DFT results

DFT-HSE06 run on intermetallic MgIr₂Sn₂ (space group P3̄m1, no. 164) (remark: without LO-TO splitting) finished: top optical phonon = 303 cm⁻¹
DFT-PBEsol run on ordered W₀.₂₅Mo₀.₇₅ (space group Immm, no. 71) finished: calculated band gap = 0.00 eV
DFT-PBEsol run on yttrium silver telluride (YAgTe₂) (space group P3m1, no. 156) finished: calculated band gap = 0.88 eV
DFT-PBEsol run on CSi₃ (space group P4̄m2, no. 115), under biaxial strain of +0.8% in the (001) plane finished: lattice constant a = 3.436 Å, lattice constant c = 4.977 Å, density = 2.720 g/cm³, mean distance to the nearest neighbour = 2.058 Å, shortest distance from Si to its first shell of neighbours = 1.986 Å, longest distance from Si to its first shell of neighbours = 2.276 Å
DFT-r2SCAN run on chalcopyrite Ga₀.₅Al₀.₅N, under biaxial strain of -2.25% in the (001) plane finished: lowest optical phonon at the zone centre (negative if imaginary) = 218.2 cm⁻¹, mean lattice thermal conductivity at 300 K = 112.4 W/(m K), lattice thermal conductivity across the c axis at 300 K = 108.7 W/(m K), lattice thermal conductivity along the c axis at 300 K = 119.9 W/(m K), mean lattice thermal conductivity at 300 K with a single isotope of each element = 119.3 W/(m K)
N12 run on AuCd2AlSe4 (space group I-42m) finished: energy of formation = -0.45 eV per atom
PET-OMat-S (machine-learned potential) run on Ta3Nb2CN4 (space group P-6m2) finished: elastic constant C44 = 172.9 GPa, Poisson's ratio (Hill average) = 0.242, longitudinal speed of sound in a polycrystal = 7.041 km/s, transverse speed of sound in a polycrystal = 4.109 km/s, elastic Debye temperature = 607.8 K
PET-OMAD-S (machine-learned potential) run on SC16 gallium(III) arsenide finished: volume = 20.9 Å³ per atom [experimental value: GaAs (F-43m): volume 22.59 Å³/atom (diffraction)]
DD-r2SCANH run on pyrite-type GeN₂, under an applied pressure of 20 GPa finished: calculated smallest direct gap = 5.580 eV
DFT-PBEsol run on lead aluminum niobium oxide (Pb₂AlNbO₆) (space group Fm3̄m, no. 225) finished: lowest optical phonon at the zone centre (negative if imaginary) = 16.02 cm⁻¹, mean electronic relative permittivity = 6.857, long-wavelength refractive index (mean over directions) = 2.619, birefringence (extraordinary less ordinary index) = 0.000
DFT-r2SCAN run on intermetallic RuNiCu₄ (space group P4/mmm, no. 123) (remark: doubtful) finished: electron-phonon coupling constant λ = 0.611
WC run on BaCaO₆SnTi (space group F4̄3m, no. 216) (remark: doubtful) finished: hole mass (harmonic mean over directions) = 1.101 m_e